First-principles data

| Compound | Symmetry | System | Theory | Volume [Å³/atom] | expt. |
|---|---|---|---|---|---|
| monoclinic WCa2O5 | #5 | - | PET-OMAD-S (machine-learned potential) | 14.8 | - |
| BeCdSe2 | Cm | -0.75% biaxial strain in the (010) plane | PET-OMat-S (machine-learned potential) | 22.6 | - |
| BeCdZn2S4 | I-42m | - | r²SCAN | 19.3 | - |
| trigonal ordered Mg0.125Cd0.25Zn0.625O | #156 | - | r²SCAN | 12.8 | - |
| monoclinic Ti2H | #12 | - | HSEsol | 11.5 | - |
| orthorhombic Ga2Ag2Y | #69 | - | HSEsol | 19.2 | - |
| Mg3HgO4 | Pmmm | - | LDA | 10.5 | - |
| 1T-hafnium(IV) telluride | #164 | at 0.5 GPa | rVV10 | 31.0 | - |
| hexagonal Zn2AuAgZr2 | #187 | - | PET-MAD-S 1.6 (machine-learned potential) | 17.9 | - |
| ZnTe | P63/mmc | - | AM05 | 23.3 | ZnTe (F-43m): volume 28.22 Å³/atom (diffraction) |
| calcium dicarbide-III | #12 | - | PET-MAD-S 1.6+D3(BJ) (machine-learned potential) | 16.2 | CaC2 (P-1): volume 16.32 Å³/atom (diffraction) |
| cubic Au3HfS4 | #215 | - | HSE06 | 27.3 | - |
| orthorhombic CdSrBaBr6 | #44 | - | PET-MAD-S 1.6 (machine-learned potential) | 33.3 | - |
| tetragonal AgPN2 | #122 | at 16 GPa | BLYP | 10.7 | - |
| tetragonal Mn3VNb2 | #123 | - | r²SCAN | 13.4 | - |
| Ru | Fm-3m | - | LDA | 13.1 | Ru (P63/mmc): volume 13.57 Å³/atom (diffraction) |
| 3R-copper aluminum dioxide | - | +0.5% biaxial strain in the (10-10) plane | PBEsol | 10.0 | unstrained CuAlO2 (R-3m): volume 10.04 Å³/atom (diffraction) |
| K4H2O2BrCl | Pm | - | r²SCAN | 22.0 | - |
| tetragonal MgPtRhHf | #119 | - | optB86b-vdW | 16.3 | - |
| cubic GaCuIrMg | #216 | - | BLYP | 15.1 | - |
| monoclinic Ga4CaO7 | #15 | - | r²SCAN | 13.5 | volume 13.36 Å³/atom (diffraction) |
| orthorhombic SnKH | #40 | - | BEEF-vdW | 29.5 | - |
| cubic HgRb2Te | #225 | - | PET-OMat-S (machine-learned potential) | 41.8 | - |
| tetragonal ordered Cd0.25Hg0.25Zn0.5Se | #111 | - | Stillinger-Weber (force field) | 25.2 | - |